compound & symmetry & system & functional & remark & result & lab value \\
\hline
RhPd2 & P-3m1 & - & DFT (r2SCAN) & the magnetic order is undecided & maximum local moment m$_{max}$ 0.30 μB; spontaneous magnetization 0.18 T; magnitude of the spin polarization at the Fermi level 6 %; FM stabilisation energy against the most favourable competing order 0.0 meV per magnetic atom & - \\
Co-Pd-Zn compound Co$_{2}$Pd$_{3}$Zn$_{4}$ & I4/mmm & - & DFT (r2SCAN) & - & K$_{0}$ 160 GPa & - \\
SrNi(SeO$_{4}$)$_{2}$ & R-3 & - & r²SCAN+U & - & density ρ 4.72 g/cm3; E$_{compound}$ − E$_{competing}$ phases 48 meV per atom & - \\
CaYCuO$_{3}$ (calcium yttrium copper oxide) & P2$_{1}$/m & - & DFT (r2SCAN) & - & density ρ 4.65 g/cm3; cohesion energy 5.84 eV atom⁻¹ & - \\
Ni$_{2}$FeOsO$_{6}$ (nickel iron osmium oxide) & R3 & - & r²SCAN+U & - & K$_{0}$ 206 GPa & - \\
Ba$_{3}$IrO$_{5}$ (barium iridium oxide) & Pnnm & - & DFT (r2SCAN) & - & maximum local moment m$_{max}$ 0.44 μB; spontaneous magnetization 0.08 T; magnitude of the spin polarization at the Fermi level 72 %; FM stabilisation energy against the most favourable competing order 5 meV per magnetic atom & - \\
PtOF$_{2}$ & Cmc2$_{1}$ & - & DFT (r2SCAN) & - & net magnetic moment μ 0.00 Bohr magnetons per atom & - \\
Ti-Mn-In-Al compound Ti$_{4}$MnIn$_{2}$Al & P4/mmm & double counting: fixed, bands: r2scan, kelvin: 600 & r²SCAN+DMFT at 600 K with a fixed double counting, paramagnetic & - & paramagnetic DMFT band gap 0.0 eV; m*/m$_{DFT}$ from DMFT 1.27; electronic specific heat coefficient γ per formula unit from dynamical mean-field theory 13.3 mJ/(mol K²); largest persistent on-site moment along one axis in the paramagnetic DMFT solution 0.30 μB; largest unscreened (instantaneous) local moment along one axis within DMFT 1.97 μB & - \\
Sc4Sn7Sb4S24 & C2/m & - & HSE06+D3 & - & theoretical direct gap E$_{g}$^dir 0.96 eV; theoretical E$_{g}$ (with SOC) 0.88 eV; density ρ 3.93 g/cm3; E$_{compound}$ − E$_{competing}$ phases 74 meV per atom & - \\
Ba$_{3}$YWAs$_{5}$ (barium yttrium tungsten arsenide) & P2$_{1}$/c & - & DFT (r2SCAN) & - & theoretical E$_{g}$ 0.87 eV & - \\
Li$_{6}$O$_{2}$(O$_{2}$) & P2$_{1}$/c & - & DFT (r2SCAN) & - & formation energy from the elements -1.77 eV atom⁻¹ & - \\
PtMoS$_{4}$ (platinum molybdenum sulfide) & P312 & - & r²SCAN+rVV10 & - & density ρ 5.98 g/cm3; E$_{compound}$ − E$_{competing}$ phases 25 meV per atom; cohesion energy 4.76 eV atom⁻¹ & - \\
Zn$_{3}$Fe$_{2}$SiS$_{8}$ & P2$_{1}$ & - & DFT (r2SCAN) & - & density ρ 3.39 g/cm3; E$_{compound}$ − E$_{competing}$ phases 46 meV per atom; cohesion energy 3.74 eV atom⁻¹ & - \\
Ho-Ti-Al compound HoTi$_{2}$Al & Cmmm & - & DFT (r2SCAN) & - & formation energy from the elements -0.22 eV atom⁻¹ & - \\
Hf2TiO5 & P21/c & - & r²SCAN+U & - & formation energy from the elements -3.52 eV atom⁻¹ & - \\
SrTa$_{3}$O$_{6}$ (strontium tantalum oxide) & Immm & - & r²SCANh & - & formation energy from the elements -2.92 eV atom⁻¹ & - \\
CoPd5Ge2Si & Amm2 & - & DFT (r2SCAN) & - & density ρ 9.76 g/cm3; E$_{compound}$ − E$_{competing}$ phases 71 meV per atom; cohesion energy 4.64 eV atom⁻¹; density of states at the Fermi level 0.14 per eV per atom & - \\
Li3RuO4 & P2/c & - & DFT (r2SCAN) & - & net magnetic moment μ 0.00 Bohr magnetons per atom & - \\
Fe2O3 & I41/amd & - & r²SCAN+U & - & net magnetic moment μ 1.00 Bohr magnetons per atom & Fe2O3 (γ, Fd-3m): saturation moment per atom 0.48 μB (per Fe8/3O4 formula unit) \\
Y$_{3}$TiO$_{6}$ (yttrium titanium oxide) & P2$_{1}$/c & - & r²SCAN+U & the magnetic order is undecided & maximum local moment m$_{max}$ 0.69 μB; spontaneous magnetization 0.09 T; FM stabilisation energy against the most favourable competing order 0.0 meV per magnetic atom & - \\
Ca4NiO5 & Pmma & - & r²SCAN+U & the magnetic order is undecided & net magnetic moment μ 0.00 Bohr magnetons per atom & - \\
CuZnO$_{2}$ (copper zinc oxide) & Pna2$_{1}$ & - & r²SCAN+U & - & formation energy from the elements -1.11 eV atom⁻¹ & - \\
Hg$_{2}$Ti$_{4}$N$_{3}$ (mercury titanium nitride) & R-3m & - & DFT (r2SCAN) & - & net magnetic moment μ 0.00 Bohr magnetons per atom & - \\
ZnHfN$_{2}$ (zinc hafnium nitride) & Pna2$_{1}$ & - & DFT (r2SCAN) & - & net magnetic moment μ 0.00 Bohr magnetons per atom & - \\
Zn$_{5}$O$_{4}$ (zinc oxide) & I-4 & - & DFT (r2SCAN) & - & formation energy from the elements -1.39 eV atom⁻¹ & - \\
Mn$_{3}$Te$_{4}$ (manganese telluride) & Cmmm & double counting: following, bands: pbesol, kelvin: 600 & PBEsol+DMFT at 600 K, paramagnetic & - & paramagnetic DMFT band gap 0.0 eV; largest persistent on-site moment along one axis in the paramagnetic DMFT solution 4.60 μB; largest unscreened (instantaneous) local moment along one axis within DMFT 4.65 μB & - \\
CaF2-type nickel disilicide & - & - & DFT (r2SCAN) & - & center of gravity of the occupied Ni d-projected DOS -4.00 eV & - \\
delafossite silver ferrite & R-3m & - & r²SCAN+U & - & maximum local moment m$_{max}$ 4.01 μB; spontaneous magnetization 0.00 T; FM stabilisation energy against the most favourable competing order -11.6 meV per magnetic atom & - \\
silver niobium oxide & R-3 & - & DFT (r2SCAN) & - & theoretical direct gap E$_{g}$^dir 2.76 eV & AgNbO3 (Pbcm): band gap 2.8 eV (polycrystal, UV-vis absorption) \\
WRe$_{4}$C$_{2}$N & P-6m2 & - & DFT (r2SCAN) & - & V/N 11.2 Å3/atom & - \\
CoPt$_{2}$Te$_{4}$ (cobalt platinum telluride) & C2/m & - & r²SCAN+rVV10 & - & formation energy from the elements -0.22 eV atom⁻¹ & - \\
SrRe$_{2}$O$_{7}$ (strontium rhenium oxide) & C2/c & spin polarisation off & DFT (r2SCAN) & - & density ρ 8.00 g/cm3; cohesion energy 5.70 eV atom⁻¹ & - \\